Simulation summary

With DFT (r2SCAN), we obtain for Mg2CdZnS4 (C2/m) an a-axis length of 12.25 Å, a length of lattice vector b of 3.703 Å, a c lattice constant of 6.435 Å, a density of 4.098 g cm⁻³, an average nearest-neighbor distance of 2.590 Å and a β (conventional cell) of 100.2 deg. Calculations on PbBr2 (P42/mnm) with DFT (PBE) yield an a-axis length of 7.180 Å, a c lattice constant of 4.621 Å, a density of 5.116 g cm⁻³, an average nearest-neighbor distance of 3.064 Å and a mean interatomic distance between bromine and its 3 nearest neighbouring atoms of 3.064 Å. Measurements on PbBr2 (Pnma) find a density of 6.66 g/cm³. Calculations on CsSnClI2 (Pmmm) with DFT (PBEsol) yield an a-axis length of 4.520 Å, a length of lattice vector b of 5.440 Å, a c lattice constant of 8.283 Å, a density of 4.411 g cm⁻³, an average nearest-neighbor distance of 3.163 Å and a mean interatomic distance between iodine and its 2 nearest neighbouring atoms of 3.179 Å. With PBE+D3(BJ), we obtain for a sheet of NiBr2 an a-axis length of 3.639 Å, an average nearest-neighbor distance of 2.533 Å and a vertical distance between the top and bottom atoms of 2.829 Å. With PBE+D3(BJ), we obtain for a two-dimensional crystal of SbGaSe2Te (bilayer, one layer rotated by 180°, Se directly above Se) an a-axis length of 3.924 Å, an average nearest-neighbor distance of 2.762 Å, a vertical distance between the top and bottom atoms of 16.16 Å and a centre-to-centre interlayer spacing of 9.531 Å. With DFT (PBE), we obtain for MgVAs2 (P63/mmc) an a-axis length of 3.531 Å, a c lattice constant of 13.51 Å, a density of 5.123 g cm⁻³, an average nearest-neighbor distance of 2.597 Å and a mean interatomic distance between arsenic and its 7 nearest neighbouring atoms of 2.707 Å. With rev-vdW-DF2, we obtain for a two-dimensional crystal of PbSe (bilayer, one layer rotated by 180°, Pb directly above Pb) an a-axis length of 4.066 Å, an average nearest-neighbor distance of 2.824 Å, a vertical distance between the top and bottom atoms of 5.990 Å and a centre-to-centre interlayer spacing of 4.420 Å. With DFT (r2SCAN), we obtain for In2GaSb3 (I-4m2) an a-axis length of 4.545 Å, a c lattice constant of 19.24 Å, a density of 5.555 g cm⁻³, an average nearest-neighbor distance of 2.761 Å and a mean interatomic distance between antimony and its 4 nearest neighbouring atoms of 2.782 Å. With PBE+D3(BJ), we obtain for a two-dimensional crystal of GaCBr an a-axis length of 3.412 Å, an average nearest-neighbor distance of 2.074 Å and a vertical distance between the top and bottom atoms of 6.934 Å. With rev-vdW-DF2, we obtain for a two-dimensional crystal of PbBi2Te4 (two stacked monolayers, same orientation, tellurium above deeper-lying tellurium) an a-axis length of 4.453 Å, an average nearest-neighbor distance of 3.146 Å, a vertical distance between the top and bottom atoms of 25.47 Å and a centre-to-centre interlayer spacing of 14.10 Å. Calculations on Ca2N (R-3m) with DFT (r2SCAN) yield an a-axis length of 3.602 Å, a c lattice constant of 19.31 Å, a density of 2.162 g cm⁻³, an average nearest-neighbor distance of 2.426 Å and a mean interatomic distance between calcium and its 3 nearest neighbouring atoms of 2.426 Å. Experimentally, it has a = 3.62 Å. With PBE+D3(BJ), we obtain for a two-dimensional crystal of ordered AlTe0.5Se0.5 (two monolayers stacked with a 180° twist, selenium above tellurium) an a-axis length of 3.898 Å, an average nearest-neighbor distance of 2.549 Å, a vertical distance between the top and bottom atoms of 14.01 Å and a centre-to-centre interlayer spacing of 8.988 Å. Calculations on a two-dimensional crystal of CoO2 (bilayer, 0° twist, O atop Co) with r2SCAN+D3(BJ) yield an a-axis length of 2.778 Å, an average nearest-neighbor distance of 1.857 Å, a vertical distance between the top and bottom atoms of 6.300 Å and a centre-to-centre interlayer spacing of 4.429 Å. With DFT (r2SCAN), we obtain for SrS2 (I4/mmm) an a-axis length of 4.055 Å, a c lattice constant of 9.731 Å, a density of 3.149 g cm⁻³, an average nearest-neighbor distance of 2.443 Å and an average distance from S to the nearest atom of 2.134 Å. With PBE+D3(BJ), we obtain for a two-dimensional crystal of ordered PtSe0.5Te0.5 an a-axis length of 3.829 Å, an average nearest-neighbor distance of 2.526 Å and a vertical distance between the top and bottom atoms of 4.002 Å. With DFT (PBEsol), we obtain for ε-Ni3N an a-axis length of 4.549 Å, a c lattice constant of 4.243 Å, a density of 8.303 g cm⁻³, an average nearest-neighbor distance of 1.859 Å and a mean interatomic distance between nickel and its 2 nearest neighbouring atoms of 1.859 Å. In the lab, it shows a = 4.616, c = 4.298 Å (hexagonal). In the lab, Ni3N (hexagonal, P6322) shows a density of 7.66 g/cm³. Calculations on Re3Ir (I4/mmm) with DFT (r2SCAN) yield an a-axis length of 3.875 Å, a c lattice constant of 7.752 Å, a density of 21.42 g cm⁻³, an average nearest-neighbor distance of 2.740 Å and a mean interatomic distance between iridium and its 12 nearest neighbouring atoms of 2.740 Å. With PBE+D3(BJ), we obtain for a sheet of InGaS2 (two layers, parallel, S over a deeper S) an a-axis length of 3.732 Å, an average nearest-neighbor distance of 2.446 Å, a vertical distance between the top and bottom atoms of 12.80 Å and a centre-to-centre interlayer spacing of 7.868 Å. With DFT (PBEsol), we obtain for NiPt2 (Fm-3m) an a-axis length of 5.675 Å, a density of 16.31 g cm⁻³, an average nearest-neighbor distance of 2.457 Å and a mean interatomic distance between platinum and its 4 nearest neighbouring atoms of 2.457 Å. With PBE+D3(BJ), we obtain for a sheet of Bi2Se2Te (two layers, parallel, Se over Te) an a-axis length of 4.213 Å, an average nearest-neighbor distance of 2.943 Å, a vertical distance between the top and bottom atoms of 16.98 Å and a centre-to-centre interlayer spacing of 9.687 Å. Calculations on CuAu-ordered CuInS2 (P-4m2) with DFT (PBEsol) yield an a-axis length of 3.899 Å, a c lattice constant of 5.442 Å, a density of 4.867 g cm⁻³, an average nearest-neighbor distance of 2.332 Å and a mean interatomic distance between copper and its 4 nearest neighbouring atoms of 2.282 Å. In experiments on CuInS2 (P-4m2), a = 3.932, c = 5.498 Å (single crystal, single-crystal X-ray diffraction). In experiments on CuInS2 (roquesite, chalcopyrite type, I-42d), the density is 4.74 g/cm³ (from X-ray cell). With rev-vdW-DF2, we obtain for a sheet of GeSb2S4 (two layers, parallel, S over S) an a-axis length of 3.842 Å, an average nearest-neighbor distance of 2.656 Å, a vertical distance between the top and bottom atoms of 23.66 Å and a centre-to-centre interlayer spacing of 13.60 Å. With rev-vdW-DF2, we obtain for a sheet of WSe2 (two layers, turned 180°, Se over a hollow) an a-axis length of 3.302 Å, an average nearest-neighbor distance of 2.543 Å, a vertical distance between the top and bottom atoms of 10.07 Å and a centre-to-centre interlayer spacing of 6.703 Å. Calculations on Pd2SnGe (Pmn21) with DFT (r2SCAN) yield an a-axis length of 3.628 Å, a length of lattice vector b of 6.156 Å, a c lattice constant of 6.374 Å, a density of 9.430 g cm⁻³, an average nearest-neighbor distance of 2.579 Å and a mean interatomic distance between tin and its 8 nearest neighbouring atoms of 2.840 Å. Calculations on a two-dimensional crystal of GeSSe with PBE+D3(BJ) yield an a-axis length of 3.506 Å, an average nearest-neighbor distance of 2.479 Å and a vertical distance between the top and bottom atoms of 2.910 Å. With PBE+D3(BJ), we obtain for a two-dimensional crystal of ZrSeTe an a-axis length of 3.830 Å, an average nearest-neighbor distance of 2.755 Å and a vertical distance between the top and bottom atoms of 3.407 Å. With PBE+D3(BJ), we obtain for a sheet of MoSe2 (two layers, turned 180°, Se over Se) an a-axis length of 3.277 Å, an average nearest-neighbor distance of 2.528 Å, a vertical distance between the top and bottom atoms of 10.32 Å and a centre-to-centre interlayer spacing of 6.973 Å. Calculations on InGaNAs (Pmm2) with DFT (PBEsol) yield an a-axis length of 3.533 Å, a length of lattice vector b of 3.856 Å, a c lattice constant of 5.460 Å, a density of 6.106 g cm⁻³, an average nearest-neighbor distance of 2.174 Å and a mean interatomic distance between indium and its 2 nearest neighbouring atoms of 2.224 Å. With DFT (PBEsol), we obtain for HfSiO4 (Cmmm) an a-axis length of 6.329 Å, a length of lattice vector b of 6.501 Å, a c lattice constant of 2.945 Å, a density of 7.414 g cm⁻³, an average nearest-neighbor distance of 1.848 Å and a mean interatomic distance between silicon and its 6 nearest neighbouring atoms of 1.841 Å. Experimentally, HfSiO4 (tetragonal, I41/amd) has a density of 7 g/cm³ (298 K). With DFT (PBEsol), we obtain for ordered SnSSe0.25Te0.75 (Cm) an a-axis length of 12.88 Å, a length of lattice vector b of 8.149 Å, a c lattice constant of 7.364 Å, a density of 5.503 g cm⁻³, an average nearest-neighbor distance of 2.686 Å and a β (conventional cell) of 123.7 deg. Calculations on a sheet of MoTe2 (two layers, parallel, Te over Te) with rev-vdW-DF2 yield an a-axis length of 3.539 Å, an average nearest-neighbor distance of 2.731 Å, a vertical distance between the top and bottom atoms of 11.46 Å and a centre-to-centre interlayer spacing of 7.833 Å. With DFT (PBEsol), we obtain for TiTaRu2 (P4/mmm) an a-axis length of 3.064 Å, a c lattice constant of 6.300 Å, a density of 12.10 g cm⁻³, an average nearest-neighbor distance of 2.660 Å and a mean interatomic distance between tantalum and its 14 nearest neighbouring atoms of 2.878 Å.